Calculated properties

According to SevenNet-0 (machine-learned potential), MgBe2ZnS4 in P-42m (+2% biaxial strain in the (001) plane) has an atomic volume of 18.2 Å^3/atom. At the GGA-PBEsol level, CsSnF2Br in Cm (uniaxial strain ∥ [010]: +1.5%) shows an atomic volume of 30.0 Å^3/atom. As measured, AgGaSe2 (I-42d) has a volume of 24.42 Å³/atom (diffraction). According to rev-vdW-DF2, silver gallium selenide in P3m1 has an atomic volume of 26.3 Å^3/atom. At the r2SCAN+D3(BJ) level, KLaTi2O6 in Imm2 shows an atomic volume of 11.8 Å^3/atom.